Compound	Space group	Case	Method	Volume [Å³ per atom]	experiment
CrTi3CN	Amm2, No. 38	up-up-down spin configuration	PBEsol	11.6	-
Zn4Hg2Cd2SeS7	Pm, No. 6	-	PET-OMAD-S (machine-learned potential)	22.4	-
Al5CuNi2	Imm2, No. 44	-	PBEsol	13.1	-
V2ZnO6	Amm2, No. 38	-	r2SCAN	14.9	V2ZnO6 (C2): volume = 11.07 Å³/atom (diffraction)